First-principles data

## KCuTe (P63/mmc)
DFT-PBE results
density: 4.29 g/cm3
energy above the convex hull of competing phases: -22 meV per atom
cohesion energy: 2.87 eV per atom

## Cs2LiSbBr6 (Fm-3m, No. 225)
r2SCAN+rVV10 results
density: 4.38 g/cm3
energy above the convex hull of competing phases: 8 meV per atom
cohesion energy: 2.98 eV per atom

## KPaOF4 (C2/m, No. 12)
r2SCAN+rVV10 results
total magnetic moment per atom: 0.00 μ_B/atom

## K5Co3O8 (I-4, No. 82)
r2SCAN+U results
density: 2.98 g/cm3
energy above the convex hull of competing phases: 85 meV per atom

## RhNbO4 (Cmmm, No. 65)
DFT-r2SCAN results
ΔE_f: -2.04 eV per atom

## FePS (Fdd2)
DFT-r2SCAN results
total magnetic moment per atom: 0.00 μ_B/atom

## Ba2FeRuO6 (Fm-3m)
r2SCAN+U results
maximum local magnetic moment: 3.94 μB
saturation magnetic polarisation J_s: 0.00 T
energy change from FM to the most stable non-FM ordering: -60.4 meV per magnetic atom

## chromium orthovanadate (Cc, No. 9)
r2SCAN+rVV10 results
maximum local magnetic moment: 2.24 μB
saturation magnetic polarisation J_s: 0.59 T
energy change from FM to the most stable non-FM ordering: 4 meV per magnetic atom
experiment: CrVO4 (Cmcm): ordered moment = 2.1 μB (powder, for Cr, 4.2 K, low-resolution neutron diffraction)

## TlFeS2 (I-42d, No. 122)
DFT-r2SCAN results
energy above the convex hull of competing phases: 43 meV per atom

## CuVF7 (Cmcm)
r2SCAN+U results
density: 3.29 g/cm3
energy above the convex hull of competing phases: 51 meV per atom

## LaHf4TaO12 (Imm2)
DFT-PBE results
volume: 15.1 Å^3/atom

## Er2Ir5B4 (Fmmm)
DFT-PBE results
incompressibility: 221 GPa

## TlMgBr3 (Pnma, No. 62)
r2SCAN+rVV10 results
density: 5.46 g/cm3
energy above the convex hull of competing phases: 36 meV per atom
cohesion energy: 3.11 eV per atom

## Cu2ZnMn2Se4 (Fmm2, No. 42)
a study of an altermagnet's splitting in HSE06 (with r2SCAN's k-mesh correction) results
remark: from a coarse k-mesh
mean altermagnetic spin-splitting energy calculated with the HSE06 hybrid functional: 0.041 eV

## MnW4I14 (Cm, No. 8)
r2SCAN+U+rVV10 results
density: 5.98 g/cm3
energy above the convex hull of competing phases: 93 meV per atom

## PICl6 (P1, No. 1)
r2SCAN+D4 results
calculated E_gap: 2.22 eV